DFT-r2SCAN predicts that Ta8W (space group I4/mmm, #139) (+3.6% shear deformation between [100] and [001]) has a mean distance to the nearest neighbour of 2.788 Å, a shortest distance from Ta to its first shell of neighbours of 2.773 Å and a longest distance from Ta to its first shell of neighbours of 3.333 Å.
SevenNet-l3i5 (machine-learned potential) predicts that Zr2TiCo3Cu6 (space group Cmmm) has a highest zone-centre vibration of the computed cell of 256.5 cm⁻¹ and an energy relative to the Fmmm order of 0.500 meV/atom.
PET-OMat-S (machine-learned potential) predicts that Ti8SiC3 (space group R-3m) (+2.4% biaxial strain in the (10-10) plane) has an energy relative to the unstrained cell of 8.099 meV/atom and a mean in-plane stress, positive in tension of 3.519 GPa.
rev-vdW-DF2 gives Au2SiO3 (space group P21/m) a density of 8.976 g/cm³, a mean distance to the nearest neighbour of 1.812 Å, a lattice constant a of 3.008 Å, a lattice constant b of 12.28 Å, a lattice constant c of 4.942 Å and a β of the conventional cell of 107.6 °.
DFT-PBEsol gives monoclinic yttrium oxide (biaxially strained by +3% in the (010) plane) a mean electron effective mass of 1.04 electron masses.
MGGAC gives Mn2Ni2PdPt (space group P4/mmm, #123) (under an applied pressure of 4 GPa) a net magnetic moment of 1.66 μB per atom.
DFT-PBEsol predicts that AlCo4Ti5 (space group P4/mmm, #123) (biaxially strained by -1% in the (110) plane) has a strain normal to the (110) plane of 1.055 %.
DFT-r2SCAN predicts that Sc3Pd2Al3Ga (space group P-6) has a formation energy of -0.85 eV per atom.
PET-OMAD-S+D3(BJ) (machine-learned potential) gives C8H14O4 (space group P1, #1) (under an applied pressure of 2 GPa) a volume of 7.0 Å³ per atom. Experimentally, C8H14O4 (P1) at ambient pressure has a volume of 8.53 Å³/atom (296 K, diffraction).
DFT-HSE06 predicts that C4H14Br2CoN2O6 (space group P21/c, #14) (fixed C4H14Cl2CoN2O6 cell) has a net magnetic moment of 0.10 μB per atom.
HSE06+D3 predicts that beta-acetonitrile (C2H3N) (space group Cmc21) (at 4 GPa) has a lattice constant a of 5.496 Å, a lattice constant b of 4.899 Å, a lattice constant c of 7.239 Å, a density of 1.399 g/cm³, a mean distance to the nearest neighbour of 1.110 Å and a shortest distance from N to its first shell of neighbours of 1.153 Å. In experiments on C2H3N (Cmc21), a = 6.187, b = 5.282, c = 7.887 Å (206 K, diffraction, on the paper's own axes).
mBJ gives PtS6Zr2 (space group P-31m, #162) (biaxially strained by +2% in the (0001) plane) a median energy of the optical transitions of 4.250 eV.
DFT-r2SCAN gives Cd2Hg2MgSe5 (space group I-4m2, #119) a volume of 28.6 Å³ per atom.
DFT-r2SCAN predicts that boron oxide-I (+3% uniaxial deformation along [0001], cell otherwise fixed) (remark: doubtful) has a hole mass (harmonic mean over directions) of 3.627 m_e.
MACE-MPA-0 (machine-learned potential) predicts that Co7W (space group Fm-3m, #225) has a formation energy of 0.07 eV per atom.
GW (G₀W₀@PBEsol) predicts that AuCl3 (space group P21/c) (at 1.5 GPa) has a calculated band gap of 2.58 eV.